formula	space group	system	method	result	experiment
FeF3	Pm-3m	spins parallel	r2SCAN	maximum atom-resolved spin moment 4.085 μ_B	FeF3 (Fd-3m): ordered moment 3.32 μB (for Fe, by neutron scattering)
MnGa2Se4	I-4	+1% uniaxial strain along [001]	PBEsol	maximum atom-resolved spin moment 4.060 μ_B; median optical transition energy 4.371 eV; E_strain 0.228 meV/atom; uniaxial stress (tension positive) 0.342 GPa	unstrained MnGa2Se4 (I-4): ordered moment 4.8 μB (for Mn, neutron powder diffraction at 4.2 and 3 K)
monoclinic Au2 Mn1 S3 Si1 Te1	Cm, no. 8	-	HSE06	maximum atom-resolved spin moment 4.423 μ_B	-
rhombohedral Ba1 Fe1 O6 Sb2	R3, no. 146	-	r2SCAN	maximum atom-resolved spin moment 3.642 μ_B	-
trigonal Mn1 N2 S2	P-3m1, no. 164	-	rev-vdW-DF2	maximum atom-resolved spin moment 2.772 μ_B	-
monoclinic O8 Sc1 Ta2 V1	P2, no. 3	+1.5% equibiaxial strain in (001)	r2SCAN	maximum atom-resolved spin moment 1.833 μ_B; E_strain 4.958 meV/atom; average in-plane stress (tensile positive) 4.892 GPa	-
trigonal Ge1 I6 Mn2	P-31m, no. 162	-	HSE06	maximum atom-resolved spin moment 4.534 μ_B	-
monoclinic Mn1 S4 Sn1	P2/m, no. 10	ferromagnetic (001) sheets with alternating magnetization	rev-vdW-DF2	maximum atom-resolved spin moment 2.834 μ_B; energy difference ΔE with respect to the ferromagnetically initialised state 18.64 meV per Mn atom	-